Computed values

[MACE-MPA-0+D3(BJ) (machine-learned potential)] Bi2 Mn1 Se2 Te2 (space group R-3m): ΔHf = -0.3 eV atom⁻¹
[PBE] TaGeSi (space group P3212): ΔHf = -0.3 eV atom⁻¹
[rev-vdW-DF2] Cl4 Cr3 In1 O4 (space group Fmm2), 2D slab, 1 layer thick: total magnetic moment per atom = 0.8 μB per atom
[r²SCAN] Al1 In3 P4 (space group P-43m): calculated largest gap near EF = 1.703 eV, calculated gap between the highest occupied and lowest unoccupied levels = 1.703 eV; vs measured: Al1 In3 P4 (alloy, P63mc): band gap 2.05 eV (nanostructure, 300 K, cathodoluminescence)
[HSE06] magnesium monoxide (space group Fm-3m), (001) surface plane, 4.2 Å slab: calculated band-gap energy = 4.7 eV; vs measured: bulk MgO (rocksalt, Fm-3m): band gap 7.5 eV (direct)
[rVV10] Br6 Sc1 V1 (space group P-31m), Mg(Sc) center, 1 in every 6 substituted (remark: doubtful): density of states within about 0.4 eV of the Fermi energy = 0.434 states/eV per atom, spin polarization ratio near the Fermi energy = 99.68 %
[PBE+D3(BJ)] Al1 As2 Ga2 Sb1 (space group I-4m2), (100) surface plane, 6.3 Å slab (remark: doubtful: it includes the strain energy of another functional's geometry): surface energy γ = 0.8 J/m2
[PBEsol] 15R-ZnS (space group R3m), (11-20) surface, 3.8 Å film: surface energy γ = 0.4 J/m2
[r²SCAN] C15 TaV2 (space group Fd-3m), neutral V vacancy, 24-atom cell, Ta-rich: E_form = 2.6 eV
[r2SCAN+rVV10] Mo1 O6 W1 (space group Pmc21), 2D slab, 1 layer thick: CBM effective mass = 0.50 m₀
[LDA] CrSi2 (space group P6422): calculated minimum direct band gap = 0.486 eV; vs measured: smallest direct gap 0.67 eV (optical absorption)
[LDA] B2 Hg3 O6 (space group R-3c), 2D slab, 2 layers thick (remark: doubtful): directionally averaged hole effective mass (harmonic mean) = 2.268 m₀
[PET-OMat-S (machine-learned potential)] C4 Hf1 Nb3 (space group R-3m), Cr(Nb) center (site 2 of 2), 1 in every 12 substituted: substitutional energy = 1.9 eV
[LDA] Bi4 Br1 Cl3 O4 (space group Amm2), neutral Bi(i) center, 24 atoms per supercell, pure elements as reference (remark: doubtful: it includes the strain energy of another functional's geometry): E_form = 2.4 eV
[revPBE] Bi1 La2 (space group I4/mmm), Ta(La) center (5-fold site), 1 in every 20 substituted: density of states within about 0.4 eV of the Fermi energy = 1.117 states/eV per atom
[PBE] trinickel silicide (space group P4/mmm), neutral V(Ni) center (site 2 of 2), (001)-oriented, in-plane biaxial strain of +2%, supercell size 32 atoms: density of states within about 0.4 eV of the Fermi energy = 0.562 states/eV per atom